Simulation summary

We ran LDA on a (1 1 0)-oriented B2 MgSc surface (10.1 Å film) and found that its D(E_F) is 1.680 states/eV per atom. We ran PBE+D3(BJ) on LuLaTe6 [Amm2] and found that its volume per atom is 29.7 Å^3/atom. We ran rigid-ion Morse (force field) on polar orthorhombic ZrO2 and found that its volume per atom is 11.4 Å^3/atom. Experimentally, it has a volume of 11.28 Å³/atom (diffraction). When a two-dimensional crystal of SnZnTeSe [R3m] (2 layers) is calculated with LDA (remark: doubtful), the electron work function is 3.86 eV. When Mg3AlBS6 [Pmn21] is calculated with PBE, the average distance from Al to its 3 nearest neighbors is 2.241 Å. When a (1 0 0)-oriented TiSi surface [Cmmm] (3.6 Å film) is calculated with r²SCAN+rVV10, the electron work function is 3.81 eV. We ran r2SCAN on Sn2CGe [P63mc] and found that its density of states within about 0.2 eV of the Fermi energy is 0.175 states/eV per atom. We ran LDA on a (1 0 1)-oriented Ta2Si surface [I4/mcm] (5.9 Å film) and found that its electron work function is 3.91 eV. When NbSiC2 [P63mc] is calculated with PBE, the unit cell dimension a is 3.207 Å and the unit cell dimension c is 11.14 Å. We ran PET-OMat-S (machine-learned potential) on ordered GaSb0.75As0.25 [P-43m] and found that its volume per atom is 28.4 Å^3/atom. When Sb on a lattice site (SbS) in S [P3221] (1 in 27) is calculated with PBE, the cell spin magnetic moment is 1 μ_B and the maximum site-projected spin moment is 0.288 μ_B. When PbGe2Si3C6 [P31m] is calculated with MACE-MPA-0 (machine-learned potential), the formation energy from the elements is 0.32 eV atom⁻¹.